According to MACE-MPA-0 (machine-learned potential), BaAl2As2 (space group R-3m) has a bulk elastic modulus of 53 GPa.
At the PBEsol+SOC level, cubic OsPdAs (space group F-43m) shows a theoretical band gap E_g of 0.00 eV.
At the SevenNet-0 (machine-learned potential) level, orthorhombic Na5H4Cl (space group Immm) shows a lowest optical-branch frequency at the BZ center (negative for an imaginary mode) of 36.75 cm-1.
According to r²SCAN, PdAuIn2 (space group P-3m1) (+1.5% biaxial strain in the (0001) plane) has a lowest optical-branch frequency at the BZ center (negative for an imaginary mode) of 81.62 cm-1.
According to PET-OMat-S (machine-learned potential), tetragonal Mo2NiSi2 (space group P4/mbm) (remark: without LO-TO splitting) has a highest-frequency Γ mode without LO–TO splitting of 513 cm-1.
According to HISS, tetragonal NiO (space group P42/mmc) has an average volume per atom of 9.6 A^3/atom. Experiment gives NiO (Fm-3m) a volume of 9.11 Å³/atom (diffraction).
According to HSE, CsKTiF6 (space group P312) (on the lattice of CsKZrF6) has a theoretical lowest direct band-gap energy E_dir of 7.201 eV.
At the MACE-MPA-0+D3(BJ) (machine-learned potential) level, monoclinic SbP3S2Se4 (space group Cm) shows a formation energy from the elements of -0.06 eV/atom.
At the mBEEF level, orthorhombic ordered Cs0.5Rb0.5AuSe (space group Amm2) shows an average volume per atom of 37.3 A^3/atom.
At the r2SCAN+SOC level, LaNbO4 (space group I41/a) (+3% uniaxial strain along [001]) shows an average volume per atom of 14.4 A^3/atom. Experiment gives unstrained LaNbO4 (C2/c) a volume of 13.95 Å³/atom (diffraction).
According to r2SCAN+rVV10, hexagonal AuZn5 (space group P-62m) (under biaxial strain of -1.5% in the (0001) plane, other dimensions fixed) has a theoretical band gap E_g of 0.00 eV.
At the HSE03 level, Cs2SF4Cl2 (space group I4/m) shows an average volume per atom of 28.3 A^3/atom.
According to PET-OMAD-S (machine-learned potential), KAuO2 (space group Cmcm) (+0.75% biaxial strain in the (001) plane) has an E(ε) − E(0) of 0.445 meV per atom and an average in-plane stress (tensile positive) of 0.474 GPa.
According to PET-OMat-S+D3(BJ) (machine-learned potential), ZnCd2Se3 (space group P3m1) has an average volume per atom of 26.6 A^3/atom.
According to vdW-DF-C09, tetragonal TiMoGe (space group I4/mmm) has a theoretical band gap E_g of 0.00 eV.
According to r2SCAN+D4, Zn2CdSe3 (space group Cmc21) has an average volume per atom of 24.3 A^3/atom.
According to HSE06+D3, cubic SiF4 (space group I-43m) (pressurized to 4 GPa) has a lowest optical-branch frequency at the BZ center (negative for an imaginary mode) of 179.6 cm-1.
At the PET-OMat-S (machine-learned potential) level, Rb2SrIn (space group P4/mmm) shows a lowest optical-branch frequency at the BZ center (negative for an imaginary mode) of 39.31 cm-1.
At the GGA-PBEsol level, tetragonal ordered Mg0.25Cd0.25Zn0.5S (space group I-42m) (-0.75% strain applied along the [110] axis) shows a lowest optical-branch frequency at the BZ center (negative for an imaginary mode) of 73.10 cm-1, an average high-frequency dielectric constant of 5.591 and a long-wavelength index of refraction (isotropic average) of 2.365.
At the HISS level, rhombohedral Hf3ON (space group R3m) shows a theoretical band gap E_g of 0.00 eV.
According to HSE06+D3, orthorhombic S (space group Cmme) (pressurized to 4 GPa) has a theoretical lowest direct band-gap energy E_dir of 1.288 eV.
At the r2SCAN+rVV10 level, B4 MgSe (ε_biax = -3% in the (10-10) plane) shows an E(ε) − E(0) of 10.51 meV per atom and an average in-plane stress (tensile positive) of -2.115 GPa.
According to HSE, CsRbThSnS4 (space group P2/m) has a theoretical lowest direct band-gap energy E_dir of 2.292 eV.
At the GGA-PBEsol level, tetragonal CaGa2SiN4 (space group I-42m) (pressurized to 12 GPa) shows a static ε_r of 12.1.
At the r2SCAN+rVV10+SOC level, tetragonal AgInSn2 (space group P4/mmm) shows a formation energy from the elements of 0.11 eV/atom.
According to GGA-PBEsol, rhombohedral Ta2Ti3Ge (space group R-3m) has a resistivity–mean free path product in the basal plane of 13.69 10⁻¹⁶ Ω m², a ρ_0 × λ (∥ c) of 14.57 10⁻¹⁶ Ω m², an isotropic Poisson ratio (VRH) of 0.362, an isotropic aggregate V_P of 4.674 km/s, a polycrystalline shear wave velocity of 2.172 km/s and a Debye temperature from elastic constants of 288.1 K.
At the r²SCAN level, cubic Ti4N (space group Pm-3m) (lattice parameters set to Zr4N values) shows an average DOS within approximately ±0.2 eV of the Fermi level of 1.009 states/eV per atom, a spin polarization near the Fermi level of -30.62 % and a largest single-site spin moment (m_max) of 1.011 μB.
At the GGA-PBEsol level, rhombohedral ordered Cd0.5Zn0.5In2O4 (space group R3m) shows an electron band mass of 0.15 m_e.
According to r²SCAN, cubic InLaYAl (space group F-43m) has a theoretical band gap E_g of 0.00 eV.
According to GGA-PBEsol, rhombohedral Ca2HgO3 (space group R-3m) has an elastic stiffness constant C13 of 60.67 GPa, an elastic stiffness constant C33 of 245.2 GPa, an elastic stiffness constant C44 of 3.85 GPa and an isotropic Poisson ratio (VRH) of 0.397.
According to GGA-PBEsol, orthorhombic GeGa2O4 (space group Ama2) (ε_biax = +1% in the (010) plane) has a static ε_r of 10.7.
According to PET-OMat-S (machine-learned potential), monoclinic Al3BN2As2 (space group Cm) has a lowest optical-branch frequency at the BZ center (negative for an imaginary mode) of 105.5 cm-1.